Computed values

Formula	Space group	System	Method	Remark	Result	lab value
chalcopyrite AIS	I4̄2d, #122	-	HSE	-	volume 24.8 Å³/atom	volume = 24.16 Å³/atom (diffraction)
rhombohedral Sr₂SBr₂	R3̄m, #166	-	optB86b-vdW	-	lowest optical phonon at the zone centre (negative if imaginary) 57.48 cm⁻¹	-
tetragonal In₃Ir₂Ag	P4/mmm, #123	fixed Cd₃Ir₂Ag cell	PBEsol+SOC	-	density of states within about 0.2 eV of the Fermi level 0.534 states/eV per atom	-
cubic zinc telluride	-	-	RS-DDH	-	calculated band gap 2.03 eV	band gap = 2.28 eV (298 K)
monoclinic Re₂MoS₅Se	Cm, #8	-	r²SCAN+D3(BJ)	-	formation energy -0.64 eV/atom	-
CuBSSe	I212121	-	r²SCAN	-	lattice constant a 5.033 Å; lattice constant b 5.236 Å; lattice constant c 9.354 Å; density 4.995 g/cm³; mean distance to the nearest neighbour 2.067 Å; mean distance from Cu to its 4 nearest neighbours 2.328 Å	-
orthorhombic TaGa₃	Fmmm, #69	-	optB88-vdW	-	calculated band gap 0.00 eV	-
cubic TiW₂	Fd3̄m, #227	-	r²SCAN	-	volume 17.2 Å³/atom	-
Pt3TeS5	Cm	+3% uniaxial strain along [010]	BEEF-vdW	doubtful: it relaxed to a cell whose proportions differ from the given one's by over 8%	volume 22.5 Å³/atom	-
cubic Sr₂ZrAlO₆	Fm3̄m, #225	fixed Sr₂TiAlO₆ cell	DFT-LDA	-	density of states within about 0.2 eV of the Fermi level 0.422 states/eV per atom	-
ZrGe2O6	P-31m	-	r²SCAN	-	lowest optical phonon at the zone centre (negative if imaginary) 181.8 cm⁻¹; mean electronic relative permittivity 4.276; long-wavelength refractive index (mean over directions) 2.068; birefringence (extraordinary less ordinary index) 0.004	-
tetragonal HfZrInGa	P4mm, #99	-	AM05+SOC	-	density of states within about 0.2 eV of the Fermi level 0.706 states/eV per atom; mean Fermi velocity 4.049 10⁵ m/s	-
hexagonal BaCa₃Se₄	P6₃/mmc, #194	-	r²SCAN	-	hole mass (harmonic mean over directions) 0.459 m_e	-
rhombohedral AsAt₃	R3̄, #148	pressurized to 3 GPa	HSE06+D3	-	calculated band gap 1.81 eV	-
tetragonal Ti₂RuSi₂	P4/mbm, #127	-	r²SCAN	-	volume 14.5 Å³/atom	-
hexagonal MgAu₂Al	P6₃/mmc, #194	-	DFT-LDA	-	calculated band gap 0.00 eV	-
rhombohedral Ca₂Pd₃Zn	R3̄m, #166	-	DFT-LDA	-	calculated band gap 0.00 eV	-
hexagonal YZrIn	P6₃/mmc, #194	-	GGA-PBEsol	-	lowest optical phonon at the zone centre (negative if imaginary) -66.86 cm⁻¹	-
Zr3Cu3SiGe2	P-62m	-	GGA-PBEsol	-	lowest optical phonon at the zone centre (negative if imaginary) 126.7 cm⁻¹; resistivity from phonons at 300 K (in the basal plane) 205.2 μΩ cm; resistivity from phonons at 300 K (along c) 37.19 μΩ cm; electron-phonon coupling constant λ 0.459; electrons' mean free path at 300 K 2.857 nm	-
monoclinic Cs₂Ga₂As₂O	C2/m, #12	[100]–[010] shear strain: +6.75%	PBEsol+D3	-	energy relative to the unstrained cell 8.040 meV/atom; shear stress 1.481 GPa	-
cubic MgPtAgIn	F4̄3m, #216	-	GGA-PBEsol	without LO-TO splitting	highest zone-center phonon frequency 238 cm-1	-
L12 Ni₃Fe	Pm3̄m, #221	-	HSE	-	formation energy -0.25 eV/atom	-
tetragonal Nb₂WAu₂	I4/mmm, #139	-	r²SCAN	-	resistivity from phonons at 300 K (in the basal plane) 41.92 μΩ cm; resistivity from phonons at 300 K (along c) 29.62 μΩ cm; electron-phonon coupling constant λ 0.401; electrons' mean free path at 300 K 5.518 nm	-
rhombohedral VAlO₃	R3̄, #148	-	AM05	-	calculated band gap 0.00 eV	-